DFT results

CaMg3Ge8 [R-3m] was studied in HSE06, where its volume equals 21.7 Å³ per atom. ordered PbGe₀.₅Sn₀.₅ [P3m1, #156] was studied in HSE03, where its volume equals 35.3 Å³ per atom. YRbS₂ [R3m, #160] was studied in WC, where its volume equals 26.6 Å³ per atom. Experimentally, YRbS2 (R-3m) has a volume of 26.95 Å³/atom (302 K, diffraction). delta1-MoN was studied in PBEsol, where its volume equals 9.9 Å³ per atom. As measured, MoN (P63mc) has a volume of 10.01 Å³/atom (diffraction). Cd₃HgSTe₃ [Amm2, #38] was studied in MACE-MPA-0 (machine-learned potential), where its volume equals 34.3 Å³ per atom. HfBa₂Se₄ [I4/mmm, #139] was studied in PBEsol, where its volume equals 30.3 Å³ per atom. CoMn [Pmma, #51] (+0.5% biaxial strain in the (001) plane) was studied in MEAM (force field), where its volume equals 11.5 Å³ per atom. Cu₄BaSb₂ [Cmmm, #65] was studied in r2SCAN, where its volume equals 21.3 Å³ per atom.